DFT results

## BiTaO₄ (I4₁/a)
MACE-MPA-0 (machine-learned potential) results
volume per atom: 13.6 Å^3/atom
measured: BiTaO4 (Pnna): volume 13.72 Å³/atom (diffraction)

## orthorhombic CsPbBr₃, +1.6% [001] uniaxial strain
vdW-DF3-opt2 results
volume per atom: 37.2 Å^3/atom
measured: unstrained CsPbBr3 (Pnma): volume 39.83 Å³/atom (diffraction)

## TiGe₂ (I4/mmm)
MS2 results
volume per atom: 15.8 Å^3/atom
measured: TiGe2 (Fddd): volume 15.97 Å³/atom (diffraction)

## KInMoWO8 (P3m1)
DFT (PBEsol) results
volume per atom: 17.9 Å^3/atom